First-principles data

Compound & Symmetry & Case & Theory & Remark & Result & experimental value \\
\hline
Ba3W2O8 & R-3m & - & SevenNet-l3i5 (machine-learned potential) & - & V/N 17.8 Å^3/atom & - \\
PbNaLi2 & Fm-3m & - & LDA & - & V/N 19.9 Å^3/atom & - \\
LaCBr & - & sheet, on the lattice of YCBr & PBE & - & average nearest-neighbor distance 2.279 Å; thickness between the outermost atoms 7.481 Å; average distance from the La site to its first coordination shell 2.483 Å & - \\
beta-InSe & - & -3% biaxial strain in the (0001) plane & PBE+D3(BJ) & - & lowest zone-center optical phonon frequency (negative if imaginary) 19.44 cm^-1 & - \\
Cd4Zn2S5Te & P3m1 & at 2 GPa & Stillinger-Weber (force field) & - & lowest zone-center optical phonon frequency (negative if imaginary) 42.28 cm^-1 & - \\
Sn2LaCsO6 & I-42m & - & HSE06 & - & calculated energy gap 2.48 eV & - \\
Si2GeSn & P3m1 & at 4 GPa & PBE & without LO-TO splitting & top zone-centre optical mode 460 cm^-1 & - \\
Au5Ba & P6/mmm & +3% uniaxial strain along [1-100] & PBEsol & doubtful: the k-mesh, or the interpolation on it, may be too coarse & DOS near EF (about ±0.2 eV) 0.438 states/eV per atom & - \\
ScAuO2 & P4/mmm & - & r2SCAN+D3(BJ) & - & V/N 14.1 Å^3/atom & - \\
zinc blende InAs & - & -1% uniaxial strain along [111] & GFN1-xTB (tight binding) & - & V/N 28.1 Å^3/atom & unstrained InAs (F-43m): volume 27.79 Å³/atom (diffraction) \\
Al2NP & P-4m2 & - & revPBE & - & enthalpy of formation -0.74 eV per atom & - \\
GeSi9 & R3m & -2% uniaxial strain along [1-100] & SevenNet-0 (machine-learned potential) & - & strain energy per atom 3.203 meV per atom; σ_uniaxial (tensile > 0) -2.418 GPa & - \\
ZrTa2NbN4 & P3m1 & - & SCAN & - & DOS near EF (about ±0.2 eV) 0.411 states/eV per atom & - \\
Sn2Zn2GeO8 & C2/m & - & MACE-MPA-0 (machine-learned potential) & - & enthalpy of formation -1.68 eV per atom & - \\
Br2Cl3F3 & Cm & +0.75% biaxial strain in the (001) plane & PET-MAD-S 1.6+D3(BJ) (machine-learned potential) & - & V/N 22.6 Å^3/atom & - \\
SnCO4 & Cc & -1% biaxial strain in the (001) plane & PBEsol & - & d_max from C to its first coordination shell 1.426 Å; strain perpendicular to the (001) plane 0.575 % & - \\